Calculated properties

| formula | space group | case | theory | remark | computed band gap Eg [eV] | lab value |
|---|---|---|---|---|---|---|
| ordered Ga0.2Al0.8Sb(11-20) | R3m, No. 160 | 8.7 Å slab | HSEsol | - | 1.32 | Ga0.2Al0.8Sb (alloy, F-43m): band gap = 1.49 eV (300 K, cast ingot, p-type 8.6e17 to 2.8e18 cm-3, optical) |
| A15 Cr3Si | - | - | DFT (PBE) | - | 0.00 | band gap = 0 eV (A15, metallic, no gap) |
| MgO(001) | - | 8.5 Å slab | DFT (PBE) | - | 3.53 | bulk MgO (Fm-3m): band gap = 8.0 eV (probably optical gap) |
| SnPb3O4 | I4mm, No. 107 | 2D slab, 2L | HSE03 | - | 2.06 | - |
| LiF | - | - | DFT-LDA | - | 9.48 | band gap = 13.7 eV (rock salt, mostly low-temperature values) |
| rock-salt RbF(001) | - | 11.5 Å slab | HSE06@PBE | - | 6.79 | bulk RbF (NaCl structure, Fm-3m): band gap = 10.3 eV |
| rhombohedral WS2 | - | - | PBE0 | - | 2.06 | optical gap = 2.07 eV (3R) |
| InGaZnO4(11-20) | R3m, No. 160 | 8.3 Å slab | HSE06 hybrid DFT | - | 3.00 | bulk InGaZnO4 (R-3m): band gap = 3.5 eV (single crystal) |
| stishovite (SiO2) | - | - | HSE06@PBE | - | 7.31 | optical gap = 8.75 eV (single crystal, 290 K, optical absorption threshold) |
| Rb2Pd3Se4 | Fddd | (010) surface, 5.5 Å film | r2SCAN meta-GGA | doubtful: the gap is so narrow that the bands may be crossed or inverted | 0.14 | - |
| In2AlGaS3Se | Pm | - | HSE06@PBE | - | 1.90 | - |
| K3TaNb2O9 | Amm2, No. 38 | - | DFT (PBEsol) | - | 1.90 | - |
| Si(111) | - | 9.5 Å film with H-terminated surfaces | HSE06 hybrid DFT | - | 1.79 | bulk Si (diamond cubic, Fd-3m): band gap = 1.12 eV (300 K, absorptance spectroscopy with Tauc analysis) |
| NbTiO4 | Cm, No. 8 | - | r2SCAN meta-GGA | - | 0.00 | - |
| ScInO3(0001) | R-3, No. 148 | 9.6 Å slab | HSEsol | - | 4.42 | - |
| Ga2AlAs2Sb | Cm, No. 8 | - | DFT (PBE) | - | 0.35 | - |